Simulation summary

Sb2Se3 [Pnma, #62] / rev-vdW-DF2 / cell volume per atom 28.6 A^3/atom; vs experimental value: volume 27.09 Å³/atom (diffraction)